## La6MoO12 (R-3)
HSE06 results
calculated E_gap: 3.92 eV

## Pt2Mo-type Ni2Mo (Immm)
r2SCAN, from the Fermi surface results
average plasma frequency: 5.42 eV

## Sm3TiSb5 (P63/mcm)
PBEsol results
mean atomic volume: 25.1 Å³/atom
lab value: volume 25.49 Å³/atom (295 K, diffraction)

## BeCu2SiTe4 (I-42m)
r²SCAN results
ion-clamped dielectric constant (r²SCAN): 10.77

## Nb6Mo5Ru (Immm)
r²SCAN results
mean atomic volume: 16.5 Å³/atom

## smithsonite (zinc carbonate) (R-3c)
r²SCAN results
r2SCAN Boltzmann-transport lattice thermal conductivity κl along the best-conducting direction at 300 K: 5.47 W/m·K

## cubic zinc telluride, temperature: 300
Boltzmann equation in the hybrid HSE06 results
direction-averaged lattice thermal conductivity κ_lat at 300 K from the HSE06 phonon BTE: 17.26 W/m·K
lattice contribution to the thermal conductivity at 300 K, minimized over direction (Boltzmann equation, HSE06 hybrid functional): 17.26 W/m·K
ratio of largest to smallest principal lattice thermal conductivity at 300 K from the phonon Boltzmann equation at the HSE06 level: 1.00
mean relative phonon linewidth at 300 K (BTE, HSE06): 0.99 %
lab value: thermal conductivity 0.18 W/(cm K) (cubic, 300 K)

## Zn4Pd4Ti3 (C2/m)
r²SCAN results
magnetic moment: 0.00 Bohr magnetons per atom